Simulation summary

Crystal; Symmetry; Case; Method; Result; measured
ordered Zr₀.₅Ti₀.₅Si₀.₅Ge₀.₅; Pm, #6; uniaxial strain ∥ [010]: -0.8%; GGA-PBEsol; "lattice constant a 5.207 Å; lattice constant b 3.695 Å; lattice constant c 13.66 Å; density 6.063 g/cm³; mean distance to the nearest neighbour 2.556 Å; shortest distance from Ti to its first shell of neighbours 2.571 Å"; -
LaF₃ (lanthanum fluoride); Pnma, #62; uniaxial strain ∥ [100]: +1%; GGA-PBE; "lattice constant a 7.068 Å; lattice constant b 7.352 Å; lattice constant c 4.536 Å; density 5.521 g/cm³; mean distance to the nearest neighbour 2.461 Å; shortest distance from La to its first shell of neighbours 2.455 Å"; unstrained LaF3 (P-3c1): density 5.94 g/cm³ (given as specific gravity)
ordered Hf₀.₅Ti₀.₅NbSi₂; Pm, #6; +1.5% equibiaxial strain in (100); r²SCAN; "lattice constant a 5.034 Å; lattice constant b 3.773 Å; lattice constant c 6.690 Å; density 6.856 g/cm³; mean distance to the nearest neighbour 2.519 Å; shortest distance from Nb to its first shell of neighbours 2.587 Å"; -
Co₂Ti₄Ge₅; Ibam, #72; -; GGA-PBE; "lattice constant a 7.797 Å; lattice constant b 16.24 Å; lattice constant c 5.114 Å"; -
antiperovskite Sc₃InB; -; 12 GPa; r²SCAN; "lattice constant a 4.508 Å; density 4.721 g/cm³; mean distance to the nearest neighbour 2.441 Å; shortest distance from B to its first shell of neighbours 2.254 Å; longest distance from B to its first shell of neighbours 2.254 Å; change in volume -11.05 %"; Sc3InB (Pm-3m) at ambient pressure: a = 4.56 Å (diffraction)
hexagonal-diamond germanium; -; +1.5% equibiaxial strain in (0001); GGA-PBEsol; "lattice constant a 4.068 Å; lattice constant c 6.571 Å; density 5.123 g/cm³; mean distance to the nearest neighbour 2.479 Å; shortest distance from Ge to its first shell of neighbours 2.479 Å; longest distance from Ge to its first shell of neighbours 2.483 Å"; "Ge (P63/mmc): a = 3.986, c = 6.577 Å (nanostructure, synchrotron X-ray diffraction); unstrained Ge (cubic, Fd-3m): density 5.323 g/cm³ (298 K)"
Ti₂NbRu₄Al; R-3m, #166; -; GGA-PBE; "lattice constant a 4.362 Å; lattice constant c 21.44 Å; density 8.742 g/cm³; mean distance to the nearest neighbour 2.636 Å; shortest distance from Nb to its first shell of neighbours 2.655 Å; longest distance from Nb to its first shell of neighbours 2.669 Å"; -
Sr₂GdAs₂P₄; P2₁/c, #14; -; PBE+U; "lattice constant a 6.152 Å; lattice constant b 11.87 Å; lattice constant c 7.613 Å; β of the conventional cell 127.8 °"; -
BiSbSeTe₂; C2/m, #12; +1.6% equibiaxial strain in (100); r2SCAN+D3(BJ); "lattice constant a 20.20 Å; lattice constant b 4.316 Å; lattice constant c 7.488 Å; density 6.818 g/cm³; mean distance to the nearest neighbour 3.009 Å; shortest distance from Sb to its first shell of neighbours 2.965 Å"; -
MoSeTe; Pm, #6; +1.6% equibiaxial strain in (001); rev-vdW-DF2; "lattice constant a 6.004 Å; lattice constant b 3.472 Å; lattice constant c 13.56 Å; density 7.111 g/cm³; mean distance to the nearest neighbour 2.615 Å; shortest distance from Se to its first shell of neighbours 2.548 Å"; -
SrZrI₂; P-3m1, #164; -; GGA-PBEsol; "lattice constant a 3.772 Å; lattice constant c 9.247 Å; density 6.304 g/cm³; mean distance to the nearest neighbour 3.075 Å"; -
ordered Si₀.₂₅Ge₀.₇₅C; P-43m, #215; -1.5% equibiaxial strain in (111); GGA-PBEsol; "lattice constant a 4.473 Å; density 5.458 g/cm³; mean distance to the nearest neighbour 1.909 Å; shortest distance from C to its first shell of neighbours 1.880 Å; longest distance from C to its first shell of neighbours 1.968 Å; strain normal to the (111) plane 0.395 %"; -